{"formula": "1T-NbTe2", "sg": "P-3m1", "experiment": "NbTe2 (monoclinic distorted 1T, C2/m): highest zone-centre phonon = 254.1 cm⁻¹ (Raman spectroscopy)", "xc": "rVV10", "remark": "without LO-TO splitting", "top zone-centre optical mode [1/cm]": 244}